Simulation summary

PET-MAD-S 1.6 (machine-learned potential) predicts that Ga4P3F3 in C2 has an E_form of -1.17 eV atom⁻¹.
PET-OMAD-S (machine-learned potential) gives GeSiS₂Se₂ in P1, triclinic (58% unlike-species pairs, P1 ordering) a Hill shear modulus of 13.81 GPa, an E_VRH of 33.89 GPa, a Γ-point frequency of the computational cell's topmost phonon branch of 520.7 cm-1, an energy per atom referenced to the C2-ordered phase with 67% unlike pairs of 0.273 meV per atom, a Poisson's ratio (Hill) of 0.227 and a longitudinal wave speed cL in a polycrystal of 3.271 km s⁻¹.
LDA predicts that TiMoAl6 in P4/mmm (+2% uniaxial strain along [001]) has a cell volume per atom of 14.7 Å^3/atom.
LDA gives HfTiN in Pm, monoclinic a density of states within about 0.4 eV of the Fermi energy of 0.500 states/eV per atom.
PBEsol gives L12 Pd3Sn in Pm-3m (remark: without LO-TO splitting) a highest Γ-point phonon frequency of 206 cm-1.
PBEsol gives CuAu-ordered InGaP₂ in P4̄m2, tetragonal (ε = +1.5% along [110], all other strain components zero) an average nearest-neighbor distance ⟨dNN⟩ of 2.429 angstrom, a distance from indium to the closest atom in its first coordination shell of 2.533 angstrom and a first-shell In bond distance (max.) of 2.533 angstrom.
HSE06 gives half-Heusler TiPtGe in F-43m (+1.6% biaxial strain in the (001) plane, other dimensions held) a computed energy band gap of 1.54 eV.
LDA predicts that fluorite titania has a cell volume per atom of 8.9 Å^3/atom. Experimentally, TiO2 (P42/mnm) has a volume of 10.38 Å³/atom (diffraction).
PBEsol gives hafnium germanate (HfGeO₄) in C2/m, monoclinic (remark: without LO-TO splitting) a highest Γ-point phonon frequency of 909 cm-1.
rev-vdW-DF2 predicts that TaWCN in Pmm2, orthorhombic (ε = +3% along [001], all other strain components zero) has a density of states within about 0.2 eV of the Fermi energy of 0.096 states/eV per atom, a strain energy per atom of 19.20 meV per atom and a σ_uniaxial (tensile > 0) of 18.67 GPa.
MACE-MPA-0 (machine-learned potential) gives RuCo in R3̄m, rhombohedral (+3.38% [112̄0]/[0001] shear strain) (remark: not the ground state) a strain energy per atom of 6.019 meV per atom and a stress in shear of 4.504 GPa.
PBEsol predicts that La₂YAlO₆ in R3̄, rhombohedral has an E_form of -3.45 eV atom⁻¹.
r2SCAN+rVV10 predicts that TaNbSe3 in P21/m (at 2 GPa) has a density of states within about 0.2 eV of the Fermi energy of 0.393 states/eV per atom.
revPBE+D3(BJ) predicts that antimony sulfide (Sb₂S₃) in C2/m, monoclinic (-4.5% uniaxial strain parallel to [100]) has a cell volume per atom of 22.1 Å^3/atom. In experiments on unstrained Sb2S3 (Pnma), the volume is 24.33 Å³/atom (225 K, diffraction).
TPSS gives GST124 (GeSb₂Te₄) in R3̄m, rhombohedral (remark: doubtful: it includes the strain energy of another functional's geometry) an E_form of 0.01 eV atom⁻¹. When GeSb2Te4 (R-3m) is measured, the formation enthalpy is -79.14 kJ/mol (layered tetradymite-like, 298 K, silver-saturated, extrapolated from 455-505 K, EMF of galvanic cells).
PBEsol gives YLuSi₂O₇ in C2, monoclinic (under 4.5 GPa pressure) a cell length a of 6.768 angstrom, a length of lattice vector b of 8.749 angstrom, a c-axis lattice parameter of 4.689 angstrom, a ρ of 5.272 g/cc, an average nearest-neighbor distance ⟨dNN⟩ of 1.730 angstrom and a distance from oxygen to the closest atom in its first coordination shell of 1.622 angstrom.
PET-OMat-S (machine-learned potential) predicts that HfWC in P3m1, trigonal has a cell volume per atom of 14.2 Å^3/atom.
rSCAN gives NaRb3H4 in C2 (remark: doubtful: it includes the strain energy of another functional's geometry) an E − E(Pmmm ordering) of -7.317 meV per atom.
PBE gives L10 IrMn in P4/mmm (+2.4% biaxial strain in the (110) plane) a cell length a of 2.720 angstrom, a c-axis lattice parameter of 3.697 angstrom, a ρ of 15.02 g/cc, an average nearest-neighbor distance ⟨dNN⟩ of 2.639 angstrom, a distance from manganese to the closest atom in its first coordination shell of 2.639 angstrom and a first-shell Mn bond distance (max.) of 2.720 angstrom. In experiments on unstrained IrMn (P4/mmm), a = 2.726, c = 3.643 Å (diffraction).
r2SCAN predicts that Zr₂CSi in Pmc2₁, orthorhombic (keeping the Ti₂CSi lattice) has a computed energy band gap of 0.00 eV.
PBEsol predicts that CdAg2Sn in Fm-3m has a ρ of 9.405 g/cc, an average nearest-neighbor distance ⟨dNN⟩ of 2.948 angstrom, a cell length a of 6.808 angstrom and a ⟨d⟩ from the Cd site to its 8 NNs of 2.948 angstrom.
PBE0 predicts that Ge₃Si₅ in P3m1, trigonal (+1.12% [11̄00]/[0001] shear strain) has a computed energy band gap of 1.84 eV.
PBE gives Ti₂V₂Si₃Sn in Pm, monoclinic a density of states within about 0.2 eV of the Fermi energy of 0.742 states/eV per atom.
PET-OMat-S (machine-learned potential) predicts that Mg₂AsI in P3m1, trigonal ((101̄0) in-plane biaxial strain of -1.5%) has a cell volume per atom of 26.7 Å^3/atom.